Calculated properties

HfCu<sub>2</sub>Tl<sub>2</sub>Se<sub>4</sub> (space group P4<sub>2</sub>/mcm) was studied in DFT-HSE06, where its calculated least direct gap equals 1.96 eV.
La<sub>2</sub>Cs<sub>3</sub>Cl<sub>9</sub> (space group P-3m1) was studied in r2SCAN+rVV10, where its density equals 3.40 g/cm³, its energy above competing phases equals 85 meV/atom and its cohesive energy equals 4.21 eV/atom.
Within r2SCAN+D4, WO3 (space group Pna21) is found to have a density of 7.31 g/cm³. Measurements on WO3 (P21/c) find a density of 7.16 g/cm³ (crystalline, approximate).
ScBiLaKO<sub>6</sub> (space group F-43m) was studied in DFT-r2SCAN, where its volume equals 13.9 Å³ per atom.
Within DFT-PBE, U<sub>2</sub>BaTe<sub>6</sub> (space group Immm) is found to have a calculated band gap of 0.00 eV.
Within DFT-r2SCAN, CuMnSr<sub>2</sub>P<sub>2</sub>F (space group Pmmn) is found to have a net magnetic moment of 0.00 μB per atom.
Within r2SCAN+U, MnCoSr<sub>2</sub>O<sub>6</sub> (space group I4/mmm) is found to have a largest atomic moment of 2.75 μB, a magnetisation of 0.71 T, a size of the spin polarisation at Fermi level of 36 % and a lead of parallel spins over the best other order of 30 meV per magnetic atom.
Sn<sub>2</sub>Pd<sub>3</sub>Rh<sub>3</sub>Ge (space group P-62m) was studied in DFT-r2SCAN, where its volume equals 16.1 Å³ per atom.
Within DFT-r2SCAN, V<sub>2</sub>ScSb (space group Fm-3m) is found to have a largest atomic moment of 2.73 μB, a magnetisation of 0.00 T and a lead of parallel spins over the best other order of -482.9 meV per magnetic atom.
potassium triborate (space group P-42<sub>1</sub>m) was studied in r2SCAN+rVV10, where its net magnetic moment equals 0.00 μB per atom.
Within DFT-r2SCAN, TcTiPb<sub>2</sub>O<sub>6</sub> (space group Pm) is found to have a formation energy of -2.01 eV per atom.
Within DFT-HSE06, Li2IBr (space group R-3m) is found to have a calculated band gap of 4.67 eV.
CoLa<sub>2</sub>Ge<sub>6</sub> (space group Pm) was studied in DFT-r2SCAN (remark: the magnetic order is undecided), where its net magnetic moment equals 0.00 μB per atom.
HfNi3 (space group Pm-3m) was studied in DFT-r2SCAN, where its net magnetic moment equals 0.00 μB per atom.
C15 TiFe2 (space group Fd-3m) was studied in DFT-r2SCAN, where its calculated band gap equals 0.00 eV.
AlMn<sub>2</sub>RbO<sub>6</sub> (space group P-31m) was studied in r2SCAN+rVV10, where its formation energy equals -2.43 eV per atom.
Cs2Se (space group Fdd2) was studied in rev-vdW-DF2, where its density equals 4.11 g/cm³ and its energy above competing phases equals 77 meV/atom. Experimentally, Cs2Se (phase not stated) has a density of 4.39 g/cm³ (pycnometric).
Within DFT-r2SCAN, CuMn<sub>3</sub>BaAs<sub>3</sub> (space group Cmmm) is found to have a volume of 20.8 Å³ per atom.
Within r2SCAN+rVV10, niobium ditelluride (space group P6<sub>3</sub>/mmc) is found to have a largest atomic moment of 0.53 μB, a magnetisation of 0.05 T, a size of the spin polarisation at Fermi level of 30 % and a lead of parallel spins over the best other order of -4 meV per magnetic atom.
Within DFT-r2SCAN, KCu<sub>2</sub>H<sub>3</sub>O<sub>10</sub>Se<sub>2</sub> (space group C2/m) is found to have a volume of 11.4 Å³ per atom.
iron uranium oxide (Fe2UO6) (space group #162) was studied in r2SCAN+U, where its calculated least direct gap equals 1.70 eV.
Within DFT-HSE06, Rb<sub>2</sub>Ge<sub>2</sub>O<sub>3</sub> (space group R-3m) is found to have a calculated band gap of 2.03 eV.
ThGeO4 (space group P6222) was studied in DFT-r2SCAN, where its volume equals 16.7 Å³ per atom. Measurements on ThGeO4 (I41/amd) find a volume of 14.24 Å³/atom (diffraction).
Gd2NH2F (space group P-3m1) was studied in DFT-r2SCAN, where its density equals 8.48 g/cm³, its energy above competing phases equals 119 meV/atom and its cohesive energy equals 4.82 eV/atom.
SnPtBr<sub>6</sub> (space group P1) was studied in rev-vdW-DF2, where its net magnetic moment equals 0.00 μB per atom.
ordered MnIn<sub>0.25</sub>Al<sub>0.75</sub> (space group Pmmm) was studied in DFT-r2SCAN, where its net magnetic moment equals 0.00 μB per atom.
sodium hexafluorobismuthate (space group R-3) was studied in DFT-r2SCAN, where its net magnetic moment equals 0.00 μB per atom.
Within DFT-r2SCAN, TiFeTe<sub>2</sub> (space group P-3m1) is found to have a formation energy of -0.39 eV per atom.
Within DFT-r2SCAN, Pb<sub>2</sub>Zr<sub>5</sub>C<sub>3</sub> (space group R-3m) is found to have a density of 8.59 g/cm³, an energy above competing phases of -20 meV/atom, a cohesive energy of 6.55 eV/atom and a states at Fermi level of 0.29 per eV per atom.
NiY<sub>4</sub>Li<sub>2</sub>O<sub>8</sub> (space group C2/m) was studied in r2SCAN+rVV10, where its calculated band gap equals 2.82 eV.
Within r2SCAN+U, Ti<sub>5</sub>Mn<sub>3</sub>O<sub>12</sub> (space group P1) (remark: the magnetic order is undecided) is found to have a net magnetic moment of 0.15 μB per atom.
Within DFT-r2SCAN, Pt<sub>3</sub>HfB<sub>2</sub> (space group P6/mmm) is found to have a net magnetic moment of 0.00 μB per atom.